Calculated properties

Calculations on trigonal MnCo₂ (#164) with r²SCAN+DMFT at 600 K with a fixed double counting yield a DMFT magnetic-ion character of the band-edge states (lesser of the two edge values, 0 if there is no gap or a broad band defines it) of 0.00 %.
Calculations on O3-NaScO2 (R-3m) with HSE06 yield a calculated smallest direct band-gap energy E_g,dir of 6.54 eV.
With r²SCAN, we obtain for orthorhombic La₃BeSi₃ (#44) a volumetric mass density of 5.13 g/cm3, an energy relative to competing phases of 18 meV per atom, an atomisation energy per atom of 4.94 eV per atom and a DOS at the Fermi level of 0.42 per eV per atom.
With r²SCAN, we obtain for rhombohedral TiNbC₂ (#166) a modulus of elasticity in shear of 210 GPa and an elastic modulus of 507 GPa.
With r²SCAN, we obtain for orthorhombic Fe₂CuGe₂(011) (#51) a surface energy per unit area of 1.5 J/m2.
Calculations on monoclinic GeSeS (#14) with HSE06 yield a calculated smallest direct band-gap energy E_g,dir of 3.06 eV and a calculated E_g (with SOC) of 2.82 eV.
With r²SCAN+rVV10, we obtain for monoclinic Bi₃Sb₂Te₂ (#12) a bulk elastic modulus of 39 GPa.
Calculations on monoclinic Fe₅Ni₂ (#12) with PBEsol yield an E_f of 0.1 eV per atom.
With r²SCAN, we obtain for tetragonal Sc₂Mg₂Co (#139) a volumetric mass density of 3.25 g/cm3, an energy relative to competing phases of -11 meV per atom, an atomisation energy per atom of 3.43 eV per atom and a DOS at the Fermi level of 0.28 per eV per atom.
Calculations on Ti2O3 (C2/c) with r²SCAN+U yield an E_f of -3.1 eV per atom. When Ti2O3 (R-3c) is measured, the formation enthalpy is -1535.5 kJ/mol (298 K).
With r²SCAN, we obtain for tetragonal TiCoPt₂ (#123) an E_f of -0.8 eV per atom.
With HSE06, we obtain for monazite-type LaAsO₄ a cell volume per atom of 14 Å3/atom.
With HSE06, we obtain for beta-BiI a calculated smallest direct band-gap energy E_g,dir of 1.25 eV. Experiment gives it a band gap of 0.12 eV (at 316 K, by angle-resolved photoemission, on a single crystal).
With linear response in r²SCAN, we obtain for AlTi4N3 (P63/mmc) a r2SCAN electron-phonon coupling strength of 0.12.
Calculations on trigonal Pt₂Ag (#164) with r²SCAN yield a calculated bandgap of 0.0 eV.
With r²SCAN, we obtain for the (301) surface of Rb2HgSnTe4 (I-42m) a surface energy per unit area of 0.2 J/m2.
With r²SCAN, we obtain for tetragonal Ru₃Si (#123) a calculated bandgap of 0.0 eV.
Calculations on rhombohedral MgTiN₂ (#166) with r²SCAN yield a magnetization M of 0.0 μ_B/atom.
With r²SCAN, we obtain for cubic CaIr₃ (#221) an E_f of 0.0 eV per atom.
Calculations on trigonal NaRhTe₂(0001) (#164) with r²SCAN (remark: may be polar) yield a surface energy per unit area of 0.7 J/m2.
With AFQMC on cohesion (against r²SCAN), we obtain for chalcopyrite MgGeP₂ an auxiliary-field quantum Monte Carlo correction to the cohesive energy of 0.07 eV per atom.
With r²SCAN+U, we obtain for Li5Cu6(P2O7)4 (P-1) a bulk elastic modulus of 82 GPa.
With OFR2, we obtain for orthorhombic V₄Mn₃Os (#47) a cell volume per atom of 12 Å3/atom.
Calculations on orthorhombic GaAl₂N₃ (#36) with a fit to the RPA's screening (on r²SCAN's bands) yield a screening parameter μ of 1.40 Å⁻¹.